Simulation summary

[LC-ωPBE] SrZnO₂ (strontium zinc oxide) (No. 166), (0001) in-plane biaxial strain of +2.4%: calculated band gap = 9.11 eV [measured: SrZnO2 (Pnma): band gap = 3.95 eV (nanostructure, optical absorption edge)]